{"formula": "ordered Hg0.2Cd0.8Se", "sg": "P3m1, no. 156", "xc": "r²SCAN+rVV10", "formation energy per atom [eV/atom]": -0.62}
{"formula": "Co4 Na3 O8", "sg": "R-3m, no. 166", "xc": "DFT (r2SCAN)", "formation energy per atom [eV/atom]": -1.53}
{"formula": "La3 Sc1 Te6", "sg": "R-3c, no. 167", "xc": "a learned potential, which relaxed it where DFT didn't", "MLIP equilibrium volume V0 [Å³ per atom]": 31.71, "formation energy after relaxation with a machine-learned potential only [eV/atom]": -1.668, "energy above hull after MLIP-only relaxation [meV/atom]": 87}
{"formula": "CaCd2P2", "sg": "P-3m1", "xc": "DFT-PBE", "cell volume per atom [Å³ per atom]": 22.8, "observed": "volume = 22.28 Å³/atom (diffraction)"}